1. C20H14S2 (space group P21/c), at 2 GPa: HSE06+D3 mean atomic volume 9 Å^3/atom [lab value: C20H14S2 (P21/c) at ambient pressure: volume = 10.11 Å³/atom (93 K, diffraction)]
2. kesterite-type copper zinc tin selenide, (110) in-plane biaxial strain of +2.25%: DFT (PBEsol) strain energy 7.735 meV per atom, direction-averaged in-plane stress σ_ip (positive for tension) 2.449 GPa
3. PtCa₂O₄ (space group Cmmm): WC θ_D^el 425.2 K
4. Mn₂Cd₂SSe₃ (space group P1), +1.2% axial strain in the [001] direction: CAM-B3LYP maximum site-projected spin moment 4.481 μB